Q: What does GGA-PBE give for tetragonal AlFeLa2O6 (P4/mmm) (at 4.5 GPa) (remark: doubtful)?
A: The magnetization M is 0.25 μ_B/atom.

Q: What does r²SCAN give for tetragonal NiRu (P4/mmm) (remark: without LO-TO splitting)?
A: The highest optical phonon frequency at Γ is 235 cm⁻¹.

Task: estimate the HSE06@PBE result for beta-GaInO3.
Answer: theoretical electronic band gap 3.37 eV
Experimentally, it has a band gap of 3.3 eV (β-Ga2O3 type, approximate).

Q: What does revTPSS give for trigonal Al2AsCaGa (P3m1) (-2% uniaxial strain along [0001])?
A: The near-Fermi-level density of states (DOS, window half-width ≈ 0.2 eV) is 0.226 states/eV per atom.

Q: What does DFT-LDA give for orthorhombic Ge2I3S2Sb (Cmcm) (at 0.5 GPa)?
A: The CBM effective mass is 0.21 m0.

Task: estimate the r²SCAN result for rhombohedral GeN4Si2 (R3m) (at 4 GPa).
Answer: directionally averaged hole effective mass (harmonic mean) 0.841 m0

Task: estimate the SevenNet-l3i5 (machine-learned potential) result for trigonal CCrMo (P3m1).
Answer: cell volume per atom 11.4 A^3/atom

Task: estimate the GGA-PBE result for orthorhombic TiW (Cmmm).
Answer: a-axis lattice constant 3.173 Å, length of lattice vector b 4.550 Å, lattice parameter c 4.485 Å, theoretical density 11.88 g/cm^3 and average nearest-neighbor distance 2.747 Å

Q: What does PBE+D3(BJ) give for trigonal MoSSe3Sn (P3m1)?
A: The near-Fermi-level density of states (DOS, window half-width ≈ 0.2 eV) is 0.194 states/eV per atom.

Task: estimate the GGA-PBE result for trigonal S7SeSn5Zn3 (P3m1).
Answer: formation energy -0.44 eV per atom

Q: What does HSE06@PBE give for tetragonal Cl2Cs2F4Si (I4/mmm)?
A: The theoretical direct band gap is 6.991 eV.

Task: estimate the GGA-PBE result for TeMoO6 (Pmm2).
Answer: cell volume per atom 14.1 A^3/atom

Task: estimate the SevenNet-0 (machine-learned potential) result for orthorhombic silver selenide (Cmcm) (started as Cmcm).
Answer: modulus of rigidity (Hill average) 6.93 GPa, Hill Young's modulus E_H 18.94 GPa, Poisson's ratio (Voigt–Reuss–Hill average) 0.365, longitudinal sound speed in the polycrystalline material 2.203 km/s, shear sound speed (polycrystalline) 1.015 km/s and Θ_D (elastic) 117.7 K
In experiments on Ag2Se (P212121), the Debye temperature is 141 K (298 K).

Task: estimate the GGA-PBE result for tetragonal HfMnP (P4/nmm).
Answer: theoretical density 10.13 g/cm^3, average nearest-neighbor distance 2.481 Å, a-axis lattice constant 3.631 Å, lattice parameter c 6.579 Å and average Hf-site bond length (9 nearest neighbors) 2.789 Å

Q: What does r²SCAN give for a sheet of HfSe2?
A: The ionization potential (IP) is 5.77 eV.

Task: estimate the PBE+U result for tetragonal Ba2Cr3LuO8 (P4/mmm).
Answer: formation energy -2.80 eV per atom

Task: estimate the SevenNet-l3i5 (machine-learned potential) result for monoclinic CuGaO4Si (Cc) (-1% biaxial strain in the (001) plane) (remark: doubtful: it relaxed to a cell whose proportions differ from the given one's by over 8%).
Answer: strain energy E_s 0.991 meV per atom and ⟨σ_∥⟩ (tension positive) -1.349 GPa

Task: estimate the HSE06@PBE result for monoclinic NbO5Ta (Pm).
Answer: theoretical direct band gap 4.310 eV

Q: What does HSE give for monoclinic protactinium oxytribromide (C2/m)?
A: The theoretical electronic band gap is 3.15 eV.

Q: What does PET-OMat-S (machine-learned potential) give for paramelaconite (Cu4O3) (-1.5% biaxial strain in the (001) plane)?
A: The cell volume per atom is 12.0 A^3/atom.
In experiments on unstrained Cu4O3 (I41/amd), the volume is 12.09 Å³/atom (diffraction).

Q: What does GGA-PBEsol give for monoclinic ordered Mg0.25Zn0.75O (Cm) (-2.4% biaxial strain in the (100) plane)?
A: The strain energy E_s is 9.137 meV per atom and the ⟨σ_∥⟩ (tension positive) is -5.261 GPa.

Task: estimate the HSE result for orthorhombic ordered Sn0.5Si0.5O2 (Cmmm).
Answer: theoretical direct band gap 3.684 eV

Task: estimate the PBE+D3(BJ) result for NbMo3S8 (P-6m2).
Answer: formation energy -1.04 eV per atom

Q: What does PBE0 give for cubic potassium tantalate (Pm-3m) (-3% biaxial strain in the (001) plane)?
A: The theoretical electronic band gap is 4.35 eV.
Experiment gives unstrained KTaO3 (Pm-3m) a band gap of 3.5 eV (powder, diffuse reflectance).

Q: What does r²SCAN give for orthorhombic RhRu7 (Amm2) (+1.2% shear strain between [001] and [100])?
A: The average nearest-neighbor distance is 2.633 Å, the minimum distance from Rh to its nearest neighbors is 2.661 Å and the longest Rh–X distance (X = first-shell neighbor) is 2.734 Å.

Task: estimate the GGA-PBEsol result for tetragonal perovskite lead titanate (+3% biaxial strain in the (110) plane, other dimensions held).
Answer: strain energy E_s 14.08 meV per atom and ⟨σ_∥⟩ (tension positive) 5.921 GPa

Task: estimate the GGA-PBE result for monoclinic BaNaP6 (Cm) (+1.12% shear strain between [001] and [010]).
Answer: near-Fermi-level density of states (DOS, window half-width ≈ 0.2 eV) 0.188 states/eV per atom, strain energy E_s 0.097 meV per atom and shear stress 0.115 GPa

Task: estimate the PBE+D3(BJ) result for trigonal ReSSe (P3m1).
Answer: theoretical density 9.232 g/cm^3, average nearest-neighbor distance 2.451 Å, a-axis lattice constant 3.148 Å, lattice parameter c 24.92 Å and average Re-site bond length (6 nearest neighbors) 2.470 Å

Task: estimate the r2SCAN+rVV10 result for Sr2FeNbO6 (P4/mmm).
Answer: near-Fermi-level density of states (DOS, window half-width ≈ 0.2 eV) 0.138 states/eV per atom, spin polarization near E_F -47.74 % and maximum site-projected spin moment 4.015 μ_B

Task: estimate the GGA-PBEsol result for trigonal AlGaInP3 (P3m1) (+1% biaxial strain in the (0001) plane).
Answer: strain energy E_s 2.163 meV per atom and ⟨σ_∥⟩ (tension positive) 1.616 GPa

Task: estimate the GGA-PBEsol result for Fe2PtPd3Ni2 (Pmm2) (-0.8% biaxial strain in the (001) plane).
Answer: near-Fermi-level density of states (DOS, window half-width ≈ 0.2 eV) 0.853 states/eV per atom, spin polarization near E_F -57.76 %, maximum site-projected spin moment 3.110 μ_B, strain energy E_s 1.524 meV per atom and ⟨σ_∥⟩ (tension positive) -2.219 GPa

Q: What does GFN1-xTB (tight binding) give for hexagonal ordered Si0.5Ge0.5 (P6_3/mmc)?
A: The cell volume per atom is 18.6 A^3/atom.